compound & symmetry & system & functional & remark & E$_{vac}$ − E$_F$ [eV] & experimental value \\
\hline
N3 Nb2 V1 & Pmn2$_1$ & (100)-oriented surface, slab thickness = 5.8 Å & DFT-PBE & - & 3.94 & - \\
Ga1 Ge2 V1 & P3m1 & (11$\bar{2}$0)-oriented surface, slab thickness = 4.1 Å & DFT-PBE & - & 4.22 & - \\
ordered Ta$_{0.75}$Nb$_{0.25}$S$_2$ & P$\bar{3}$m1 & isolated sheet, number of layers: 3 & rVV10 & - & 5.34 & - \\
beta-tin-type InSb & I-4m2 & (100) surface, 14.5 Å film & DFT-PBEsol & - & 4.26 & InSb (zinc blende, F-43m): work function 4.77 eV \\
C6 Ti5 W1 & C2/m & (100)-oriented surface, slab thickness = 12.8 Å & DFT-PBE & - & 4.01 & - \\
hcp Ir & - & (10$\bar{1}$0)-oriented surface, slab thickness = 14.3 Å & DFT-PBE & - & 5.45 & Ir (fcc, Fm-3m): work function 5.27 eV (298 K) \\
ordered Hf$_{0.5}$Ti$_{0.5}$Si$_2$ & Amm2 & (010)-oriented surface, slab thickness = 3.6 Å & DFT-PBEsol & - & 4.62 & - \\
Al3 Ni1 Ru1 & I4mm & (100)-oriented surface, slab thickness = 6.1 Å & DFT-PBE & - & 4.10 & - \\
TiPtSi & Pnma & (001) surface, 11.0 Å film & DFT-PBEsol & - & 4.33 & - \\
1T-TiSe2 & P-3m1 & sheet, 5 layers & optB88-vdW & - & 5.52 & - \\
Cu & - & (111)-oriented surface, slab thickness = 8.4 Å & DFT-PBE & - & 4.79 & work function 4.94 eV (fcc, (111) face, photoemission spectral width with He I) \\
S2 Ta1 & - & substitutional antimony on the tantalum site (Sb$_{Ta}$) in a sheet, substitution level 1/12 & DFT (r2SCAN) & - & 5.31 & - \\
Al1 Co1 Ni1 & P3m1 & (11$\bar{2}$0)-oriented surface, slab thickness = 6.5 Å & DFT-PBE & - & 4.35 & - \\
black As & - & isolated sheet, number of layers: 3 & DFT (LDA) & doubtful & 4.28 & As (R-3m): work function 3.75 eV (flagged relatively uncertain, photoemission) \\
Co5 Fe6 Ni1 & Cmmm & (010)-oriented surface, slab thickness = 17.8 Å & DFT (r2SCAN) & - & 4.87 & - \\
Ni1 Ru1 Si4 & P4/mmm & (101)-oriented surface, slab thickness = 12.7 Å & DFT-PBEsol & - & 5.04 & - \\
Co2 Mn1 & P$\bar{3}$m1 & (0001)-oriented surface, slab thickness = 5.9 Å & DFT-PBEsol & doubtful & 4.98 & - \\
Al2 Co1 Ni1 & - & (110) surface slab, ~10 Å thick & DFT-PBE & - & 4.78 & - \\
Mg1 W1 & - & (100) surface slab, ~12 Å thick & DFT-PBE & - & 3.61 & - \\
L10 CoPt & P4/mmm & (110) surface, 7.5 Å film & DFT-PBEsol & - & 5.20 & - \\
Hf$_2$CH & R$\bar{3}$m & (10$\bar{1}$0)-oriented surface, slab thickness = 4.7 Å & DFT-PBEsol & - & 3.98 & - \\
beta-MnB & - & (001)-oriented surface, slab thickness = 8.1 Å & DFT (r2SCAN) & doubtful & 4.63 & - \\
Ag1 Se1 & - & (110) surface slab, approx. thickness 10 Å, S instead of the outermost Se & DFT-PBEsol & - & 6.00 & - \\
AlFe2Si & Fm-3m & (110) surface, 7.9 Å film & DFT (LDA) & doubtful & 5.07 & - \\